Computed values

Task: estimate the DFT-PBEsol result for platinum replacing gold (Pt_{Au}) (next to 10 Au and 2 Cr) in CrAu8 (I4/mmm, #139) (on 1 of 24 sublattice sites).
Answer: substitutional energy -0.10 eV

Task: estimate the DFT (r2SCAN) result for the (110) Ni3InAl2 surface (P4/mmm, #123) (t_film = 4.1 Å).
Answer: surface formation energy 1.55 J/m2

Task: estimate the DFT (r2SCAN) result for Sr2Mg6Zn3 (P-62m, #189).
Answer: lattice constant a 8.579 Å, cell parameter along the c axis 4.445 Å, crystallographic density D_x 3.031 g/cm³, average nearest-neighbour interatomic distance 2.872 Å and minimum nearest-neighbour distance 2.708 Å

Q: What does DFT-PBEsol give for a neutral nickel vacancy defect (Vac_{Ni}) (site 3 of 3) in Ni5Si (Cmmm, #65) (36-site supercell)?
A: The DOS near E_F (about ±0.4 eV) is 1.170 states/eV per atom, the spin polarization ratio near the Fermi energy is -10.46 % and the maximum atom-resolved spin moment is 0.163 Bohr magnetons.

Q: What does hybrid DFT (HSE06) give for bismuth replacing selenium (Bi_{Se}) in Ag2InGaSe2Te2 (C2, #5) (on 1 of 8 sublattice sites)?
A: The calculated widest DOS gap near the Fermi level E_F is 0.619 eV, the calculated energy of the lowest unoccupied state relative to the highest occupied state is 0.619 eV, the total spin moment per cell is 1 Bohr magnetons and the maximum atom-resolved spin moment is 0.274 Bohr magnetons.

Task: estimate the DFT (r2SCAN) result for the (110) FrRbMnF6 surface (F-43m, #216) (t_film = 12.5 Å).
Answer: magnetic moment per atom 0.33 μB/atom

Task: estimate the HSE06+D3 result for PtGeS4 (P2/m).
Answer: cell volume per atom 19.5 A^3/atom

Q: What does rVV10 give for the (100) PdPtGe surface (I-4m2, #119) (t_film = 7.9 Å)?
A: The DOS near E_F (about ±0.2 eV) is 0.618 states/eV per atom.

Task: estimate the DFT (r2SCAN) result for the (11-20) RbLiPbCl6 surface (P312, #149) (t_film = 9.9 Å).
Answer: ionization potential 7.25 eV

Task: estimate the DFT-PBEsol result for a 2D form of NaTaOCl4.
Answer: EA 4.99 eV

Q: What does hybrid DFT (HSE06) give for aluminum replacing germanium (Al_{Ge}) (next to 4 Ge and 4 Hf) in HfAgGe2 (P4/nmm, #129) (on 1 of 16 sublattice sites)?
A: The DOS near E_F (about ±0.4 eV) is 0.345 states/eV per atom.

Task: estimate the hybrid DFT (HSE06) result for the (100) MgRu2Ge2 surface (I4/mmm, #139) (t_film = 6.3 Å).
Answer: DOS near E_F (about ±0.2 eV) 0.299 states/eV per atom

Task: estimate the SG4 result for chalcopyrite ZnSnP2.
Answer: calculated widest DOS gap near the Fermi level E_F 0.889 eV and calculated energy of the lowest unoccupied state relative to the highest occupied state 0.889 eV
Experiment gives it a band gap of 1.69 eV (295 K, band-to-band photoluminescence).

Task: estimate the HSEsol result for silver replacing magnesium (Ag_{Mg}) (11-fold site) in Mg3Pt2Sn2 (P6_3/mmc, #194) (on 1 of 18 sublattice sites).
Answer: DOS near E_F (about ±0.4 eV) 0.261 states/eV per atom

Q: What does DFT (r2SCAN) give for a neutral interstitial lithium atom (Li_{i}) in Cu2MnSiSe4 (I-42m, #121) (32-site supercell)?
A: The calculated widest DOS gap near the Fermi level E_F is 0.693 eV and the calculated energy of the lowest unoccupied state relative to the highest occupied state is 0.000 eV.

Task: estimate the DFT (r2SCAN) result for SrYCuSe3 (Cmcm, #63).
Answer: calculated widest DOS gap near the Fermi level E_F 1.365 eV and calculated energy of the lowest unoccupied state relative to the highest occupied state 1.365 eV

Task: estimate the MACE-MPA-0 (machine-learned potential) result for BaSrTa2N2O4 (Cm, #8) (remark: doubtful: the cell and its end members may not have kept one structure).
Answer: alloy formation enthalpy from the Ima2 parent compounds SrTaNO2 and BaTaNO2 10.09 meV atom⁻¹

Q: What does hybrid DFT (HSE06) give for a neutral Hg interstitial in Fr2HgF6 (Fm-3m) (36-atom cell, from the pure elements) (remark: doubtful: it includes the strain energy of another functional's geometry)?
A: The defect formation energy is -7.07 eV.

Q: What does DFT-PBEsol give for Cs3RbNi2Bi4 (Amm2)?
A: The cell volume per atom is 36.9 A^3/atom.

Task: estimate the hybrid DFT (HSE06) result for YPt2B2C (I4/mmm, #139).
Answer: C33 395.7 GPa, C44 66.69 GPa and Poisson's ratio from the Hill-averaged bulk and shear moduli 0.312

Q: What does r²SCAN+rVV10 give for the (101) surface of Tl2MnCl2Br4 (I4/mmm) (5.7 Å film) (remark: doubtful: it includes the strain energy of another functional's geometry)?
A: The surface formation energy is 0.15 J/m2.

Task: estimate the revTPSS result for the (10-10) CaSb surface (P6_3/mmc, #194) (t_film = 4.1 Å).
Answer: electron work function 2.88 eV

Q: What does r²SCAN+D3(BJ)-ATM give for the (010) ordered GaP0.6As0.4 surface (Cm, #8) (t_film = 7.8 Å)?
A: The EA is 4.02 eV.

Task: estimate the HSE06+D3(BJ) result for Li3HTeO4 (P2_1/m, #11).
Answer: calculated widest DOS gap near the Fermi level E_F 5.023 eV and calculated energy of the lowest unoccupied state relative to the highest occupied state 5.023 eV